| Crystal | Space group | Case | experimental value | Method | Remark | Result |
|---|---|---|---|---|---|---|
| HfSnSe4 | P-4m2, #115 | - | - | revTPSS | - | electronic density of states near the Fermi level (within about 0.2 eV) 0.175 states/eV per atom |
| Ti | P6/mmm | at 6 GPa | - | r2SCAN | - | electronic density of states near the Fermi level (within about 0.2 eV) 0.792 states/eV per atom |
| NiCdInZn | P4mm | on the lattice of PtCdInZn | - | PBEsol | - | electronic density of states near the Fermi level (within about 0.2 eV) 0.349 states/eV per atom; ⟨vF⟩ 7.485 10⁵ m/s |
| ZrWSn2S4 | P-6m2 | - | - | LDA (VWN) | - | electronic density of states near the Fermi level (within about 0.2 eV) 0.303 states/eV per atom |
| NiPS3 (nickel phosphorus trisulfide) | C2/m, #12 | uniaxial [100] strain of +3% | unstrained NiPS3 (monoclinic layered honeycomb, C2/m): ordered moment = 1.05 μB (for Ni, quoted from earlier experiment) | PBE+D3(BJ) | not the ground state | electronic density of states near the Fermi level (within about 0.2 eV) 0.289 states/eV per atom; spin polarization ratio near the Fermi energy -4.14 %; largest atomic spin magnetic moment 1.187 μ_B; elastic strain energy 6.134 meV atom⁻¹; uniaxial stress (tension positive) 3.718 GPa |
| HfMoN | P3m1, #156 | - | - | WC | - | electronic density of states near the Fermi level (within about 0.2 eV) 0.303 states/eV per atom; ⟨vF⟩ 5.831 10⁵ m/s |
| Ti2SiGe | Pmmm | -3% uniaxial strain along [001], other dimensions held | - | LDA | - | electronic density of states near the Fermi level (within about 0.2 eV) 0.553 states/eV per atom; elastic strain energy 5.930 meV atom⁻¹; uniaxial stress (tension positive) -4.333 GPa |
| Ti2NbN3 | I4/mmm, #139 | -1.2% (001) biaxial strain | - | PBEsol | - | electronic density of states near the Fermi level (within about 0.2 eV) 0.407 states/eV per atom; elastic strain energy 6.941 meV atom⁻¹; direction-averaged in-plane stress σip (positive for tension) -9.793 GPa |
| B20 nickel monosilicide | P213, #198 | (001) plane strained biaxially by +2%, remaining dimensions unchanged | - | LDA | - | electronic density of states near the Fermi level (within about 0.2 eV) 0.336 states/eV per atom; elastic strain energy 11.04 meV atom⁻¹; direction-averaged in-plane stress σip (positive for tension) 7.839 GPa |
| AuGaTe2 | P-3m1, #164 | lattice parameters set to AuAlTe2 values | - | r2SCAN | - | electronic density of states near the Fermi level (within about 0.2 eV) 0.420 states/eV per atom; ⟨vF⟩ 7.484 10⁵ m/s |
| PtSSe | P-6m2, #187 | - | - | LDA (VWN) | - | electronic density of states near the Fermi level (within about 0.2 eV) 0.575 states/eV per atom |
| SnCdS2 | P4/mmm, #123 | - | - | r2SCAN+rVV10 | - | electronic density of states near the Fermi level (within about 0.2 eV) 0.156 states/eV per atom; Hill shear modulus 32.90 GPa; isotropic Young's modulus in the Voigt–Reuss–Hill (VRH) scheme 85.43 GPa; single-crystal elastic constant C11 112.9 GPa; single-crystal elastic constant C12 67.50 GPa; single-crystal elastic constant C13 31.97 GPa |